Calculated properties

Formula	Space group	System	lab value	Theory	Remark	Highest zone-center phonon [cm⁻¹]
tetragonal Al$_{4}$PNSb$_{2}$	I-42m, no. 121	-	-	MACE-MPA-0 (machine-learned potential)	without LO-TO splitting	527
orthorhombic hafnium aluminum germanide (HfAlGe)	Cmcm, no. 63	-	-	PET-OMat-S (machine-learned potential)	without LO-TO splitting	325
orthorhombic Co-Ni compound CoNi$_{5}$	Cmmm, no. 65	-	-	MEAM (force field)	without LO-TO splitting	321
orthorhombic Mn$_{3}$NP	Cmcm, no. 63	-	-	r²SCAN	doubtful; without LO-TO splitting	662
hexagonal AgCN	P6mm, no. 183	-	AgCN (R3m): highest zone-centre phonon 2164 cm⁻¹ (powder, infrared spectroscopy)	rev-vdW-DF2	without LO-TO splitting	2244
monoclinic Au-Ag compound Au$_{2}$Ag$_{3}$	P2/m, no. 10	-	-	EAM (force field)	without LO-TO splitting	166
tetragonal lead niobium tin oxide (Pb$_{2}$NbSnO$_{6}$)	P4/mmm, no. 123	-	-	SevenNet-l3i5 (machine-learned potential)	without LO-TO splitting	599
MoInO2	R-3m	-	-	PET-MAD-S 1.6 (machine-learned potential)	without LO-TO splitting	597
hexagonal gold indium antimonide (Au$_{2}$InSb$_{2}$)	P6$_{3}$/mmc, no. 194	-	-	PET-OMAD-S (machine-learned potential)	without LO-TO splitting	150
trigonal In$_{3}$Sc$_{2}$BN$_{6}$	P3m1, no. 156	-	-	PBEsol	without LO-TO splitting	659
triclinic C$_{34}$H$_{20}$F$_{4}$O$_{2}$	P-1, no. 2	at a pressure of 1.5 GPa	-	HSE06+D3(BJ)	without LO-TO splitting	3278
Mo2SSe3	P3m1	+3% biaxial strain in the (0001) plane, other dimensions held	-	GFN1-xTB (tight binding)	doubtful: it relaxed to a cell whose proportions differ from the given one's by over 8%; without LO-TO splitting	346
hexagonal sodium hydride (NaH)	P6$_{3}$mc, no. 186	lattice parameters set to AgH values	unstrained NaH (Fm-3m): highest zone-centre phonon 500.3 cm⁻¹ (powder, zone-centre TO phonon)	PBEsol	without LO-TO splitting	1219
orthorhombic yttrium niobium iron germanide (Y$_{2}$Nb$_{3}$FeGe$_{4}$)	C222, no. 21	-	-	PET-OMat-S (machine-learned potential)	without LO-TO splitting	281
Ti2MnIn	P4/mmm	-	-	MACE-MPA-0 (machine-learned potential)	doubtful: it relaxed to a cell whose proportions differ from the given one's by over 8%; without LO-TO splitting	215
tetragonal Mg-Al compound Mg$_{8}$Al	I4/mmm, no. 139	-	-	r²SCAN	without LO-TO splitting	254
double perovskite AgCs$_{2}$AsCl$_{6}$	Fm-3m, no. 225	-	-	PBEsol	without LO-TO splitting	266
monoclinic Mg$_{2}$BaSi$_{2}$O$_{7}$	C2/c, no. 15	+1.5% biaxial strain parallel to (001)	-	rigid-ion Morse (force field)	without LO-TO splitting	946
RbHSe	P21/m	-	-	BEEF-vdW	without LO-TO splitting	2297
rhombohedral InHgPSe	R3m, no. 160	-	-	SOGGA	without LO-TO splitting	304
triclinic barium bismuth sulfide (BaBiS$_{3}$)	P-1, no. 2	-	-	MACE-MPA-0 (machine-learned potential)	without LO-TO splitting	421
orthorhombic Hf-Pd-Cu compound HfPd$_{2}$Cu	Pmmn, no. 59	-	-	PET-MAD-S 1.6 (machine-learned potential)	without LO-TO splitting	198
trigonal Nb$_{3}$HfC$_{2}$P$_{2}$	P3m1, no. 156	-	-	MACE-MPA-0 (machine-learned potential)	without LO-TO splitting	522
orthorhombic indium gallium aluminum antimonide (In$_{2}$GaAlSb$_{4}$)	Amm2, no. 38	+0.5% biaxial strain parallel to (001)	-	r²SCAN	without LO-TO splitting	303
tetragonal hafnium iridium silicide (Hf$_{2}$IrSi$_{2}$)	P4/mbm, no. 127	-	-	PET-OMat-S (machine-learned potential)	without LO-TO splitting	461
tetragonal Co-Ag compound CoAg	P4/nmm, no. 129	-	-	LDA	without LO-TO splitting	277
tetragonal tungsten molybdenum silicide (WMo$_{4}$Si$_{3}$)	I4/mcm, no. 140	-	-	PET-MAD-S 1.6 (machine-learned potential)	without LO-TO splitting	446
C₁₀H₈BrAs₃O₂	P2₁/m, #11	-	-	rVV10	without LO-TO splitting	3123
monoclinic C$_{5}$H$_{7}$N$_{3}$O$_{3}$	P2$_{1}$/c, no. 14	-	-	SevenNet-0+D3(BJ) (machine-learned potential)	without LO-TO splitting	3147
orthorhombic yttrium copper arsenide (Y$_{3}$Cu$_{4}$As$_{4}$)	Immm, no. 71	-	-	PET-OMat-S (machine-learned potential)	without LO-TO splitting	284
tetragonal scandium silver oxide (ScAg$_{2}$O$_{4}$)	I4$_{1}$/a, no. 88	-	-	MACE-MPA-0 (machine-learned potential)	without LO-TO splitting	527
trigonal silver lithium iridium hydride (AgLi$_{2}$IrH$_{6}$)	P-3m1, no. 164	-	-	LDA	without LO-TO splitting	2064